Within PBEsol, NbO$_{2}$ (niobium oxide) (Pa$\bar{3}$, No. 205) is found to have an average volume per atom of 10.6 Å³/atom. Experimentally, NbO2 (I41/a) has a volume of 11.69 Å³/atom (diffraction).

YLaCN$_{2}$O$_{2}$ (P3m1, No. 156) was studied in PBEsol, where its average volume per atom equals 15.0 Å³/atom.

BiAlF6 (R-3) (at 12 GPa) was studied in PBEsol, where its average volume per atom equals 11.3 Å³/atom.

Within HSE06, CsSbSe2 (R3m) is found to have an average volume per atom of 32.6 Å³/atom. In experiments on CsSbSe2 (P21/c), the volume is 35.65 Å³/atom (diffraction).